With hybrid DFT (HSE06), we obtain for MgZn2O3 [I-4m2] (+1% (001) biaxial strain) a computed VBM–CBM gap of 3.18 eV. As measured, MgZn2O3 (alloy, P63mc) has a band gap of 3.99 eV (film, optical transmission).

With hybrid DFT (HSE06), we obtain for Ti2V2W3 [R-3m] a computed VBM–CBM gap of 0.00 eV.

With r²SCAN+rVV10, we obtain for WMo2Se2Te4 [P-6m2] a computed VBM–CBM gap of 0.62 eV.

Calculations on Y4PdZn [P4/mmm] with hybrid DFT (HSE06) yield a computed VBM–CBM gap of 0.00 eV.